Compound, Space group, System, Functional, Remark, Result, experiment
titanite-type CaGe2O5, C2/c, +2% biaxial strain in the (001) plane, SOGGA11-X, -, calculated smallest direct gap 6.573 eV, -
smithsonite (zinc carbonate), No. 167, at 1.5 GPa, GGA-PBEsol, -, volume 9.2 Å³ per atom, ZnCO3 (R-3c) at ambient pressure: volume = 9.39 Å³/atom (diffraction)
monoclinic Ca6STeSe4, No. 12, -, PET-MAD-S 1.6 (machine-learned potential), without LO-TO splitting, top optical phonon 256 cm⁻¹, -
orthorhombic HfSSe, No. 62, -, SevenNet-l3i5 (machine-learned potential), -, volume 21.5 Å³ per atom, -
trigonal Ca-Ir-Zn compound Ca2IrZn6, No. 164, -, r²SCAN, -, energy of formation -0.33 eV per atom, -
orthorhombic V-Al compound VAl2, No. 65, -, HSE06, without LO-TO splitting, top optical phonon 410 cm⁻¹, -
rhombohedral Ba-Ca-Sn compound BaCa3Sn8, No. 155, -, r²SCAN, without LO-TO splitting, top optical phonon 182 cm⁻¹, -
monoclinic Cs2Ac2SeS3, No. 6, -, GGA-PBEsol, -, energy of formation -1.87 eV per atom, -
RbLiCdO2, C2/m, +3% biaxial strain in the (001) plane, GGA-PBEsol, without LO-TO splitting, top optical phonon 473 cm⁻¹, -
V2O, P-3m1, -, LDA, -, density of states within about 0.2 eV of the Fermi level 0.678 states/eV per atom; mean Fermi velocity 2.599 10⁵ m/s, -
tetragonal Ta-Ti-Ru compound Ta2Ti2Ru, No. 139, -, r2SCAN-L, doubtful: it includes the strain energy of another functional's geometry, energy of formation -0.16 eV per atom, -
orthorhombic CaZn4SeTe4, No. 44, -, TASK, -, hole mass (harmonic mean over directions) 0.661 m_e, -